Calculations on CsNdHgTe3 [Cmcm] with r2SCAN+rVV10 (remark: 4f moments left out) yield a net spin moment of 0.0 μB per atom. With DFT-PBEsol, we obtain for Ga<sub>2</sub>Y [#191] a lowest optical phonon frequency at Γ of 45 cm-1, a maximum phonon frequency ω<sub>max</sub> at the Gamma point (no NAC) of 274 cm-1 and an Y vibrational wavenumber (in phase with its own images) of 117.3 cm-1. With DFT-r2SCAN, we obtain for ZrCa<sub>2</sub>O<sub>4</sub> [#55] a lattice thermal conductivity along the a axis at 300 K from the Boltzmann transport equation with r2SCAN of 6.79 W/(m·K), a lattice thermal conductivity along the b axis at 300 K (BTE, r2SCAN) of 6.38 W/(m·K), a κ<sub>L</sub> along c at 300 K (r2SCAN-BTE) of 13.33 W/(m·K), a phonon mean free path at 50% cumulative lattice thermal conductivity at 300 K (BTE, r2SCAN) of 25.4 nm, a direction-averaged phonon thermal conductivity of the isotopically pure crystal at 300 K from the Boltzmann transport equation with r2SCAN of 8.94 W/(m·K) and a four-phonon scattering fraction for heat-carrying modes at 300 K from the Boltzmann transport equation with r2SCAN of 6.2 %. Calculations on a (0 1 0) slab of Ti<sub>5</sub>As<sub>3</sub> [#62] with DFT-r2SCAN yield a γ<sub>surf</sub> of 1.3 J m-2. Calculations on Li2SrSiTe4 [I-42m] with DFT-r2SCAN yield a G of 15 GPa and a modulus of elasticity in tension of 38 GPa. With DFT-r2SCAN, we obtain for MnTi<sub>3</sub>B<sub>4</sub> [#47] (remark: the magnetic order is undecided) a net spin moment of 0.0 μB per atom. With r2SCAN+rVV10, we obtain for wurtzite LiCl a cell volume per atom of 20 A^3/atom. In the lab, LiCl (Fm-3m) shows a volume of 17.00 Å³/atom (diffraction). Calculations on CaAl9ZrO15(BO3) [P63/m] (temperature: 300) with Boltzmann equation in the hybrid HSE06 yield a mean phonon thermal conductivity at 300 K from Boltzmann transport with the HSE06 hybrid functional of 6.29 W/(m·K), a mean ratio of phonon linewidth to phonon frequency at 300 K from the Boltzmann equation with HSE06 force constants of 1.24 % and an off-diagonal share of the lattice thermal conductivity at 300 K in an HSE06 BTE calculation of 16.80 %. Calculations on HgGeSe [#67] with r2SCAN+rVV10 yield a cell volume per atom of 24 A^3/atom. With Boltzmann equation in r2SCAN, with Mg's mass set to 65.4, we obtain for ZnCdMg<sub>2</sub>Se<sub>4</sub> [#121] (temperature: 300, mass of: Mg, mass: 65.4) a wave-like tunneling fraction of the lattice thermal conductivity at 300 K from the Boltzmann transport equation in r2SCAN with the mass of one element altered of 2.00 %, a four-phonon scattering fraction for heat-carrying modes at 300 K from the Boltzmann transport equation with r2SCAN and an altered atomic mass for one element of 15.0 %, a phonon MFP at 50% κ<sub>L</sub> accumulation at 300 K from the r2SCAN BTE with the atomic mass of one element modified of 103.3 nm, a κ<sub>L</sub> along a at 300 K (BTE, r2SCAN, one element's mass modified) of 7.87 W/(m·K), a b-direction κ<sub>ph</sub> at 300 K from the Peierls–Boltzmann equation at the r²SCAN level, with one element assigned a different atomic mass of 7.87 W/(m·K) and a lattice thermal conductivity along the c axis at 300 K (BTE, r2SCAN, one element's mass modified) of 7.16 W/(m·K). With Boltzmann equation in r2SCAN, we obtain for Al4B6O15 [R3] a fractional contribution of intermode tunnelling to κ<sub>ph</sub> at T = 300 K from the phonon Boltzmann equation in r2SCAN of 2.84 %, a r2SCAN Boltzmann-transport lattice thermal conductivity anisotropy (highest/lowest direction) at 300 K of 2.25, a minimum over directions of the lattice thermal conductivity κ<sub>l</sub> at 300 K from r2SCAN Boltzmann transport of 10.72 W/(m·K), a mean fractional phonon linewidth ⟨Γ/ω⟩ at T = 300 K from r²SCAN of 0.8 % and a r2SCAN BTE lattice thermal conductivity at 300 K, averaged over x, y and z of 15.20 W/(m·K). Calculations on CeBa<sub>3</sub>Se<sub>7</sub> [#44] with AMSET without the carriers' screening of phonons (r2SCAN's bands fitted to HSE06's, with spin-orbit coupling) yield a relative contribution of polar optical phonons to electron scattering in the pure crystal at 300 K of 95 %, a best-to-worst-axis S²σ ratio at 300 K from AMSET, at the electron concentration that maximizes the best-axis S²σ of 5.4, a peak n-type thermoelectric power factor S²σ at 300 K along the most favorable axis, from AMSET of 1.7 μW/(cm K²), a σ (AMSET, n<sub>e</sub> = 10¹⁹ cm⁻³, T = 300 K) of 1 S/cm and an electron mobility at n = 10¹⁹ cm⁻³ and 300 K (AMSET) of 1 cm2/V·s. With DFT-r2SCAN, we obtain for a (1 3 1) slab of Mg<sub>3</sub>TeSe<sub>2</sub> [#15] a valence band maximum below the vacuum level of 5.4 eV. Calculations on BiLaCaSrO<sub>6</sub> [#7] with DFT-HSE06 yield a theoretical smallest direct gap of 4.23 eV. With r2SCANh, we obtain for ferroelectric TaLiO<sub>3</sub> an ε<sub>∞</sub> of 4.40, a lowest optical phonon frequency at Γ of 148 cm-1 and a maximum zone-center phonon frequency with LO-TO splitting of 932 cm-1. As measured, it has an electronic permittivity of 4.73 (single crystal, at 500 nm, in the basal plane, square of index near 500 nm, not long-wavelength limit). Calculations on Fe<sub>2</sub>(C<sub>2</sub>O<sub>4</sub>)(HPO<sub>4</sub>)<sub>2</sub>·4H<sub>2</sub>O [#14] with r2SCAN+U yield a net spin moment of 0.0 μB per atom. Calculations on Ni<sub>2</sub>Sr<sub>3</sub>O<sub>5</sub> [#71] with BSE on r2SCAN yield an O K-edge linear dichroism of 2.87 Mb and a Bethe-Salpeter exciton binding energy E<sub>b</sub> of the first O 1s absorption peak of 0.8 eV. Calculations on anatase TiO<sub>2</sub> [#141] with DFT-HSE06 yield a theoretical smallest direct gap of 3.99 eV. When TiO2 (I41/amd) is measured, the smallest direct gap is 3.98 eV (anatase, experiment quoted from earlier work). Calculations on InGaTe3 [Cc] with an optimally tuned hybrid with spin-orbit coupling yield a theoretical energy band gap of 1.4 eV. Calculations on Sn<sub>4</sub>Mn<sub>4</sub>La<sub>3</sub> [#71] with DFT-r2SCAN yield a density of 6.76 g/cm³, an energy relative to competing phases of -12 meV/atom, a cohesive energy E<sub>c</sub> of 3.99 eV/atom and a Fermi-level density of states of 0.49 per eV per atom. With derived from AMSET without the carriers' screening of phonons (r2SCAN's bands fitted to HSE06's, with spin-orbit coupling), and from the phonons' Boltzmann equation (r2SCAN+rVV10), we obtain for Ga<sub>4</sub>Se<sub>3</sub> [#58] a ZT_max (p-type, T = 600 K, κ<sub>ph</sub> scaled from 300 K) of 0.26. Calculations on TiSrGeO<sub>5</sub> [#14] with phonons at Γ and the response to a field (r2SCAN) yield an AMSET input static dielectric constant ε<sub>0</sub> of 25.5 and an effective polar-optical-phonon (POP) energy of 74 meV. Calculations on Sn<sub>2</sub>O<sub>3</sub> [#14] with optB86b-vdW yield a net spin moment of 0.0 μB per atom. With r2SCAN+rVV10, we obtain for In3PTe3 [R3m] a cell volume per atom of 33 A^3/atom.